Task: estimate the HSE06 result for BaNi₄Sn₁₂ (Im3̄, #204).
Answer: theoretical band-gap energy 0.0 eV

Task: estimate the HSE06 result for Ag₂CdSiTe₄ (I4̄, #82).
Answer: theoretical band-gap energy 1.4 eV

Q: What does PBE0 give for Ba₄CaSnSi₈B₄O₂₈ (Fmm2, #42)?
A: The theoretical band-gap energy is 5.4 eV.

Q: What does an optimally tuned hybrid with spin-orbit coupling give for LuCl3 (P63/mmc)?
A: The theoretical band-gap energy is 6.9 eV.

Q: What does DD-r2SCANH with spin-orbit coupling give for BaLaCuS₃ (Pnma, #62)?
A: The theoretical band-gap energy is 2.2 eV.

Task: estimate the HSE06 result for Pb(SO3)2 (Pa-3) (no spin).
Answer: theoretical band-gap energy 2.5 eV

Task: estimate the r2SCAN+rVV10 result for Ga(NH3)3F3 (P21/c).
Answer: theoretical band-gap energy 5.8 eV

Task: estimate the r2SCAN result for hexagonal lithium cadmium borate.
Answer: theoretical band-gap energy 2.7 eV

Q: What does HSE06 give for Cd₂SiTe₄ (I4̄, #82)?
A: The theoretical band-gap energy is 1.8 eV.

Q: What does r2SCAN give for Rh₃Sn₄ (Pnma, #62)?
A: The theoretical band-gap energy is 0.0 eV.

Task: estimate the HSE06 result for Na2MgBr2Cl2 (Pbam).
Answer: theoretical band-gap energy 5.4 eV

Q: What does HSE06 give for SnVO4 (I41md)?
A: The theoretical band-gap energy is 2.7 eV.

Task: estimate the HSE06 result for Ca₃Bi₂Te₆ (R3̄m, #166).
Answer: theoretical band-gap energy 1.4 eV

Q: What does HSE06 give for Ag₂PbHgSe₃S (Cm, #8)?
A: The theoretical band-gap energy is 0.0 eV.

In the lab, NdCuO2 (R-3m) shows an optical gap of 3.14 eV (powder).
Task: estimate the TASK result for NdCuO₂ (R3̄m, #166) (remark: 4f levels left out).
Answer: theoretical band-gap energy 3.2 eV

Q: What does r2SCAN+rVV10 give for AuScS₂ (R3̄m, #166)?
A: The theoretical band-gap energy is 1.3 eV.

As measured, TiS2 (1T, P-3m1) has a band gap of 0.17 eV.
Q: What does rev-vdW-DF2 give for 1T-titanium(IV) sulfide (NSP calculation)?
A: The theoretical band-gap energy is 0.0 eV.

Task: estimate the r2SCAN result for LiTm7Ta8C16 (P-1) (remark: 4f levels left out).
Answer: theoretical band-gap energy 0.0 eV

Task: estimate the G0W0 with spin-orbit coupling result for Ba₂SrIn₂O₆ (I4/mmm, #139).
Answer: theoretical band-gap energy 2.6 eV

Task: estimate the HSE06 result for LiMg₃(PO₄)(P₂O₇) (Pnma, #62).
Answer: theoretical band-gap energy 7.5 eV

Q: What does HSE06 give for SrLaAl₃O₇ (Cmm2, #35)?
A: The theoretical band-gap energy is 6.1 eV.

As measured, As2Te1.5Se1.5 (alloy, amorphous) has an optical gap of 0.94 eV (optical absorption edge).
Task: estimate the HSE06 result for ordered As₂Te₁.₅Se₁.₅ (Cm, #8).
Answer: theoretical band-gap energy 0.6 eV

Q: What does G0W0 with spin-orbit coupling give for Zn₂SiTe₄ (I4̄2m, #121)?
A: The theoretical band-gap energy is 2.1 eV.

Task: estimate the r2SCAN result for Mn3CoB4 (Pm).
Answer: theoretical band-gap energy 0.0 eV

As measured, LaAgAs2 (Pbcm) has a band gap of 0 eV (a metal, no gap).
Q: What does HSE06 give for LaAgAs₂ (Pbcm, #57)?
A: The theoretical band-gap energy is 0.0 eV.

Q: What does HSE06 give for (H3O)4RhHfF12 (P-1)?
A: The theoretical band-gap energy is 2.5 eV.

Task: estimate the r2SCAN result for MnPd₃Cu₄ (Immm, #71).
Answer: theoretical band-gap energy 0.0 eV

Task: estimate the HSE06 result for TaSb₃O₇ (P2₁, #4).
Answer: theoretical band-gap energy 3.8 eV

Task: estimate the GW (G₀W₀@r2SCAN) result for ordered GaSe₀.₅S₀.₅ (P3̄m1, #164) (start: r²SCAN).
Answer: theoretical band-gap energy 2.4 eV

Task: estimate the DD-r2SCANH with spin-orbit coupling result for CdSiAsP (I2₁2₁2₁, #24).
Answer: theoretical band-gap energy 1.9 eV

Q: What does HSE06 give for TaVO4 (I41md)?
A: The theoretical band-gap energy is 2.8 eV.

Task: estimate the G0W0 with spin-orbit coupling result for ordered Hg₀.₅Cd₀.₅Te₀.₅S₀.₅ (Pna2₁, #33).
Answer: theoretical band-gap energy 1.0 eV